Computed values

| crystal | space group | case | functional | remark | result | experimental value |
|---|---|---|---|---|---|---|
| Al₂Cu₃RhTi₂ | P3m1 | - | PET-OMat-S (machine-learned potential) | - | bulk elastic modulus 132 GPa | - |
| LaZrNi2Ge2 | P-3m1 | - | MACE-MPA-0 (machine-learned potential) | - | formation energy -0.77 eV atom⁻¹ | - |
| MoPb₃O₆ | C2/m | biaxial ε_∥ = -2%, (001) plane | DFT-r2SCAN | - | m_e* 0.72 m0 | - |
| β-WO₃ | Pbcn | - | SevenNet-0 (machine-learned potential) | - | V/N 14.4 Å3/atom | WO3 (P21/c): volume 13.22 Å³/atom (diffraction) |
| MnCs₂Cl₄ | I4/mmm | - | MACE-MPA-0 (machine-learned potential) | not the ground state | isotropic shear modulus μ (Hill approximation) 6.72 GPa; modulus of elasticity (Hill average) 17.89 GPa; single-crystal elastic constant C11 31.39 GPa; single-crystal elastic constant C12 9.82 GPa; single-crystal elastic constant C13 11.15 GPa; single-crystal elastic constant C33 32.35 GPa | - |
| Al₂Ag₂Sr | P4/nmm | - | r²SCAN+rVV10+SOC | - | V/N 21.7 Å3/atom | - |
| Pb3CdSnTe5 | R3m | R3m order with 21% unlike pairs | PET-MAD-S 1.6 (machine-learned potential) | - | V/N 33.1 Å3/atom | - |
| dolomite MgCaC₂O₆ | R3̄ | under uniaxial strain of +1.6% in the [112̄0] direction, other dimensions fixed | DFT-HSE06 | - | calculated electronic band gap 7.18 eV | - |